## cubic Rb3CoH6 (No. 225)
hybrid DFT (HSE06) results
computed band gap E_g: 4.44 eV

## cubic TaCo2Cu (No. 225)
HSE12s results
computed band gap E_g: 0.00 eV

## monoclinic C3H6NSb (No. 15), pressurized to 2 GPa
HSE06+D3(BJ) results
computed band gap E_g: 4.24 eV

## BeZn3Se4 (P-43m), -3% uniaxial strain along [001]
hybrid DFT (HSE06) results
computed band gap E_g: 2.87 eV

## rhombohedral Pb2Zn2S3Te (No. 160)
MS1 results
computed band gap E_g: 0.20 eV

## rhombohedral LaSn2BiO6 (No. 148), under uniaxial strain of +0.5% in the [11-20] direction
LAK results
computed band gap E_g: 1.56 eV

## K3AlF6 (Fm-3m)
GW (G0W0@r²SCAN) results
computed band gap E_g: 10.57 eV

## hexagonal Zr3Co2Ga3 (No. 189), shear strain of +6.75% between the [1-100] and [0001] directions
DFT-PBEsol results
computed band gap E_g: 0.00 eV

## InGa4P2Bi3 (Imm2)
hybrid DFT (HSE06) results
computed band gap E_g: 0.00 eV

## trigonal Al6Te2Se3S (No. 156), biaxial ε_∥ = -2%, (0001) plane
HSE06+D3 results
computed band gap E_g: 1.28 eV

## tetragonal SrNiPdSn2 (No. 129)
DFT-PBEsol results
computed band gap E_g: 0.00 eV

## Sb5Ga3N4As4 (R3m)
DFT (r2SCAN) results
computed band gap E_g: 0.00 eV

## ZnInPTe (R3m)
optPBE-vdW results
computed band gap E_g: 0.24 eV

## Cu3PSe4 (Pmn21), +3% uniaxial strain along [100], other dimensions held
hybrid DFT (HSE06) results
remark: doubtful: the result may owe much to the strain of another method's geometry
computed band gap E_g: 1.05 eV
experiment: unstrained Cu3PSe4 (Pmn21): band gap 1.35 eV (optical band gap)

## tetragonal Sc4Sb2PSe (No. 123)
DFT (r2SCAN) results
computed band gap E_g: 0.00 eV

## tetragonal InMo (No. 129)
hybrid DFT (HSE06) results
computed band gap E_g: 0.00 eV

## monoclinic C2H6Cd (No. 14), pressurized to 0.5 GPa
HSE06+D3 results
computed band gap E_g: 4.89 eV

## orthorhombic Ta3Ti3WIr5 (No. 35), pressurized to 5 GPa
DFT-PBEsol results
computed band gap E_g: 0.00 eV

## alpha-cristobalite silicon dioxide (No. 92)
DD-RSH-CAM results
computed band gap E_g: 10.73 eV
experiment: SiO2 (phase not stated): band gap 9.0 eV (indirect)

## trigonal WMo2S2Se2Te2 (No. 156), ordered, space group P3m1, 4% unlike pairs
hybrid DFT (HSE06) results
computed band gap E_g: 0.00 eV

## Ag2TcF6 (P-3m1)
vdW-DF3-opt2 results
computed band gap E_g: 0.00 eV

## monoclinic Nb2O5 (niobium(V) oxide) (No. 12), shear strain of +4.5% between the [001] and [010] directions
GLLB-SC results
computed band gap E_g: 5.07 eV
experiment: unstrained Nb2O5 (amorphous): band gap 3.4 eV

## rhombohedral Sc4IrPt2Zn (No. 166)
hybrid DFT (HSE06) results
computed band gap E_g: 0.00 eV

## rhombohedral AgAlS2 (silver aluminium sulfide) (No. 160)
DFT-PBEsol results
computed band gap E_g: 1.66 eV
experiment: AgAlS2 (I-42d): band gap 3.19 eV (single crystal, 300 K, thermoreflectance)

## orthorhombic Hf6AlGaN2 (No. 38)
DFT-PBEsol results
computed band gap E_g: 0.00 eV

## Co2Pt7 (Fmmm)
hybrid DFT (HSE06) results
computed band gap E_g: 0.00 eV

## CrMn8 (I4/mmm), on the lattice of CrNi8
DFT (r2SCAN) results
computed band gap E_g: 0.00 eV

## tetragonal Rh6CoNiAl8 (No. 139), (001) biaxial strain, ε_∥ = +3%, ε_⊥ = 0
AM05 results
computed band gap E_g: 0.00 eV

## tetragonal Y4SnSiS2 (No. 119)
hybrid DFT (HSE06) results
computed band gap E_g: 0.00 eV

## monoclinic Sc5NbRu8In2 (No. 10)
r²SCAN+SOC results
computed band gap E_g: 0.00 eV

## GeH3Cl (Cmc21), +1% biaxial strain in the (001) plane
HSE06+D3 results
computed band gap E_g: 6.15 eV

## monoclinic Y2InAlN4 (No. 12)
hybrid DFT (HSE06) results
computed band gap E_g: 2.63 eV